Compound & Symmetry & Case & Theory & Remark & Result & experiment \\
\hline
Sr$_2$TiGeO$_6$ & Fm-3m, #225 & - & GGA-PBEsol & - & D$_{calc}$ 5.706 g/cm^3; average nearest-neighbor distance 2.068 Å; cell parameter a 7.697 Å; average distance from the Ge site to its 6 nearest neighbors 1.899 Å & - \\
PbMgSSe & P-6m2, #187 & - & rev-vdW-DF2 & - & D$_{calc}$ 4.353 g/cm^3; average nearest-neighbor distance 2.586 Å; cell parameter a 4.725 Å; average distance from the Mg site to its 4 nearest neighbors 2.670 Å & - \\
WSi3O8 & C2/m & - & GGA-PBE & - & D$_{calc}$ 6.137 g/cm^3; average nearest-neighbor distance 1.821 Å; cell parameter a 8.618 Å; lattice parameter b 5.746 Å; unit-cell parameter c 4.330 Å; lattice parameter β (conventional cell) 91.51 degrees & - \\
Sc2Ge2Te5 & P-3m1 & P-3m1 order with 14% unlike pairs & rev-vdW-DF2 & - & D$_{calc}$ 5.635 g/cm^3; average nearest-neighbor distance 2.843 Å; cell parameter a 4.100 Å; unit-cell parameter c 35.35 Å & - \\
IrNiSi & F-43m, #216 & - & LDA & - & D$_{calc}$ 11.44 g/cm^3; average nearest-neighbor distance 2.361 Å; cell parameter a 5.452 Å; average distance from the Ir site to its 4 nearest neighbors 2.361 Å & - \\
TaTi$_2$Se$_6$ & C2/m, #12 & - & r2SCAN+rVV10 & - & D$_{calc}$ 6.259 g/cm^3; average nearest-neighbor distance 2.554 Å; cell parameter a 18.34 Å; lattice parameter b 3.527 Å; unit-cell parameter c 6.155 Å; lattice parameter β (conventional cell) 90.06 degrees & - \\
Au$_2$PdAg & F-43m, #216 & - & GGA-PBE & - & D$_{calc}$ 14.61 g/cm^3; average nearest-neighbor distance 2.821 Å; cell parameter a 6.515 Å; average distance from the Pd site to its 8 nearest neighbors 2.821 Å & - \\
AgPt2SbO4 & Immm & - & GGA-PBEsol & - & D$_{calc}$ 10.89 g/cm^3; average nearest-neighbor distance 2.015 Å; cell parameter a 3.698 Å; lattice parameter b 4.377 Å; unit-cell parameter c 12.89 Å; average distance from the Sb site to its 8 nearest neighbors 2.394 Å & - \\
Cu3Au-type Pt$_3$Mn & - & AFM stacking of FM (111) layers & GGA-PBE & - & D$_{calc}$ 17.52 g/cm^3; average nearest-neighbor distance 2.779 Å & - \\
ordered Nb$_{0.5}$Ta$_{0.5}$Si & Amm2, #38 & - & GGA-PBE & - & D$_{calc}$ 8.522 g/cm^3; average nearest-neighbor distance 2.663 Å; cell parameter a 7.993 Å; lattice parameter b 3.260 Å; unit-cell parameter c 4.935 Å; average distance from the Nb site to its 12 nearest neighbors 2.863 Å & - \\
MgCoO$_2$ & R3m, #160 & - & GGA-PBE & not the ground state & D$_{calc}$ 4.029 g/cm^3; average nearest-neighbor distance 1.968 Å; cell parameter a 3.240 Å; unit-cell parameter c 31.34 Å; average distance from the Co site to its 4 nearest neighbors 1.969 Å & - \\
InAlAsSb & Pmm2, #25 & - & GGA-PBEsol & - & D$_{calc}$ 6.208 g/cm^3; average nearest-neighbor distance 2.771 Å; cell parameter a 5.382 Å; lattice parameter b 5.398 Å; unit-cell parameter c 3.116 Å; average distance from the As site to its 4 nearest neighbors 2.745 Å & - \\
RuSbBr6 & P-31m & - & PBE+D3(BJ) & - & D$_{calc}$ 4.733 g/cm^3; average nearest-neighbor distance 2.555 Å; cell parameter a 6.487 Å; unit-cell parameter c 6.761 Å; average distance from the Sb site to its 6 nearest neighbors 2.804 Å & - \\
TlGaSeTe & P-6m2, #187 & - & PBE+D3(BJ) & - & D$_{calc}$ 6.612 g/cm^3; average nearest-neighbor distance 2.650 Å; cell parameter a 4.122 Å; unit-cell parameter c 16.41 Å; average distance from the Tl site to its 4 nearest neighbors 2.760 Å & - \\
MoAg & P4/nmm, #129 & - & GGA-PBE & - & D$_{calc}$ 9.882 g/cm^3; average nearest-neighbor distance 2.706 Å; cell parameter a 3.266 Å; unit-cell parameter c 6.421 Å; average distance from the Mo site to its 14 nearest neighbors 2.975 Å & - \\
La$_6$ZnPbC$_2$ & P4/mmm, #123 & - & GGA-PBEsol & - & D$_{calc}$ 6.916 g/cm^3; average nearest-neighbor distance 2.775 Å; cell parameter a 5.138 Å; unit-cell parameter c 10.28 Å; average distance from the Pb site to its 12 nearest neighbors 3.667 Å & - \\
ordered Rb$_3$P$_{0.5}$As$_{0.5}$ & P-6m2, #187 & - & GGA-PBE & - & D$_{calc}$ 2.946 g/cm^3; average nearest-neighbor distance 3.527 Å; cell parameter a 6.115 Å; unit-cell parameter c 10.77 Å; average Rb-site bond length (first coordination sphere) 3.868 Å & - \\
CaGa & Cmcm & - & GGA-PBE & - & D$_{calc}$ 3.477 g/cm^3; average nearest-neighbor distance 2.930 Å; cell parameter a 4.115 Å; lattice parameter b 11.53 Å; unit-cell parameter c 4.420 Å; average distance from the Ga site to its 2 nearest neighbors 2.708 Å & a = 4.193, b = 11.447, c = 4.385 Å (diffraction, on the paper's own axes) \\
rock-salt CaSe & - & - & GGA-PBEsol & - & D$_{calc}$ 3.898 g/cm^3; average nearest-neighbor distance 2.938 Å; cell parameter a 5.876 Å; average distance from the Ca site to its 6 nearest neighbors 2.938 Å & density = 3.77 g/cm³ (B1), a = 5.91 Å (host lattice for dilute Eu2+ doping) \\
Hg$_3$Cd$_3$SeTe$_5$ & P3m1, #156 & - & r²SCAN & - & D$_{calc}$ 6.667 g/cm^3; average nearest-neighbor distance 2.800 Å; cell parameter a 4.594 Å; unit-cell parameter c 22.57 Å; average distance from the Cd site to its 4 nearest neighbors 2.811 Å & - \\
Al$_2$O$_3$ & R3m, #160 & - & GGA-PBEsol & - & D$_{calc}$ 3.720 g/cm^3; average nearest-neighbor distance 1.868 Å; cell parameter a 3.017 Å; unit-cell parameter c 17.32 Å; minimum nearest-neighbour distance for Al 1.742 Å & Al2O3 (phase not stated): density = 3.99 g/cm³ (298 K) \\
ZrS$_2$ & I-42d, #122 & - & GGA-PBEsol & - & D$_{calc}$ 2.952 g/cm^3; average nearest-neighbor distance 2.402 Å; cell parameter a 5.733 Å; unit-cell parameter c 10.64 Å; average distance from the Zr site to its 4 nearest neighbors 2.402 Å & ZrS2 (hexagonal, P-3m1): density = 3.82 g/cm³ (298 K) \\
NdPd₂As₂ & I4/mmm, #139 & - & GGA-PBE & - & D$_{calc}$ 8.599 g/cm^3; average nearest-neighbor distance 2.692 Å; cell parameter a 4.314 Å; unit-cell parameter c 10.52 Å; average distance from the Nd site to its 16 nearest neighbors 3.351 Å & - \\
PbSnO$_3$ & Amm2, #38 & - & GGA-PBE & - & D$_{calc}$ 8.718 g/cm^3; average nearest-neighbor distance 2.121 Å; cell parameter a 4.119 Å; lattice parameter b 5.851 Å; unit-cell parameter c 5.910 Å; average distance from the Sn site to its 6 nearest neighbors 2.084 Å & PbSnO3 (phase not stated): density = 8.1 g/cm³ \\